Benchmark for YbZn2 (Imma)

Volume. Calculations give 19.6 Å³/atom with r2SCAN. Measurements give 21.13 Å³/atom (diffraction).